Simulation summary

formula; space group; theory; calculated band-gap energy [eV]; measured
ordered Ge0.5Si0.5; P-6m2, no. 187; r²SCAN; 0.36; Ge0.5Si0.5 (alloy, amorphous): optical gap = 1.45 eV (film, hydrogenated a-Si,Ge:H, about 50 at.% Ge, glow discharge, Tauc plot)
CaSrBaH4F2; I4mm, no. 107; HSE; 2.51; -
orthorhombic calcium silicon nitride; -; HSE; 4.87; optical gap = 4.16 eV (orthorhombic, approximate value, diffuse reflection spectrum)
SnAl2O4; Ama2, no. 40; r2SCANh; 4.70; -
BiNa3O4; P2/c, no. 13; an optimally tuned hybrid with spin-orbit coupling; 3.43; band gap = 2.61 eV (monoclinic, powder)
Sb(SeO3)F3; R-3m; vdW-DF-cx; 2.71; -
reidite (ZrSiO4); I41/a; HSE; 5.98; ZrSiO4 (amorphous): band gap = 6.0 eV
Rb2B10O14(OH)4·H2O; P-1, no. 2; an optimally tuned hybrid with spin-orbit coupling; 10.42; -